Within DFT (r2SCAN), BaCdF4 [Cmcm, no. 63] is found to have a cell volume per atom of 18 Å³/atom.

As measured, NaO (P-62m) has a volume of 12.48 Å³/atom (diffraction). NaO [Immm] was studied in DFT (LDA), where its cell volume per atom equals 12 Å³/atom.